DFT results

| Crystal | Space group | Case | Theory | Remark | Result | lab value |
|---|---|---|---|---|---|---|
| BaS₂ | No. 15 | +1% (001) biaxial strain | GGA-PBEsol | - | theoretical smallest direct gap 1.593 eV | - |
| BaTiO₂Te | No. 107 | - | MACE-MPA-0 (machine-learned potential) | - | lowest zone-centre optic mode frequency (negative when imaginary) -205.4 cm^-1 | - |
| β-PbO₂ | - | [001] axis strained by -3%, remaining dimensions unchanged | PW91 | - | lowest zone-centre optic mode frequency (negative when imaginary) -120.6 cm^-1 | - |
| HgZn₅Te₆ | No. 8 | - | LDA | - | theoretical E_g 0.62 eV | - |
| BaMn₂As₂ | No. 139 | +2% (110) biaxial strain | GGA-PBEsol | - | relative change in the (110) interplanar spacing -1.169 % | - |
| CaMgSi₂O₆ diopside | - | uniaxial [010] strain of +1.5% | GGA-PBE | - | a-axis lattice constant 9.852 Å; b-axis length 9.162 Å; unit cell dimension c 5.321 Å; crystal density 3.124 g/cm³; average nearest-neighbor distance 1.746 Å; shortest Ca–neighbor distance in the first coordination shell 2.344 Å | CaMgSi2O6 (C2/c): a = 9.752, b = 8.926, c = 5.248 Å (powder XRD, on the paper's own axes); unstrained CaMgSi2O6 (diopside, monoclinic, C2/c): density 3.25 g/cm³ |
| Fe₃Ni₅Zn₂ | No. 123 | +1.5% (001) biaxial strain | GGA-PBEsol | - | magnetic moment per atom 1.03 Bohr magnetons per atom | - |
| Ta3Nb4VN8 | Cm | - | GGA-PBEsol | - | theoretical E_g 0.00 eV | - |
| ScTa | No. 123 | - | GGA-PBE | - | lowest zone-centre optic mode frequency (negative when imaginary) 37.68 cm^-1 | - |
| GeSiO₄ | No. 20 | uniaxial [001] strain of +1% | GGA-PBE | - | E_strained − E_unstrained 0.050 meV per atom; applied uniaxial stress (σ > 0 for tension) 0.419 GPa | - |
| tetragonal TlInTe2 | I4/mcm | - | GGA-PBEsol | - | formation enthalpy -0.32 eV per atom | - |
| InGaP2 | Cm | at 1 GPa | GFN1-xTB (tight binding) | - | cell volume per atom 23.7 Å³/atom | - |
| HfTiSe₃Te | - | isolated sheet | r²SCAN | doubtful | average DOS within approximately ±0.2 eV of the Fermi level 0.218 states/eV per atom | - |
| ZrSSe | No. 156 | - | HSE06@PBE | - | theoretical E_g 1.27 eV | ZrSSe (alloy, P-3m1): band gap 1.32 eV (optical absorption) |
| CuInPI | I212121 | +1.5% shear strain between [010] and [001] | GGA-PBE | - | E_strained − E_unstrained 0.281 meV per atom; shearing stress 0.213 GPa | - |
| willemite-II Si₃N₄ | - | under biaxial strain of -1.5% in the (111) plane, other dimensions fixed | GFN1-xTB (tight binding) | - | E_strained − E_unstrained 7.844 meV per atom; average of the two in-plane principal stresses (tension taken as positive) -8.292 GPa | - |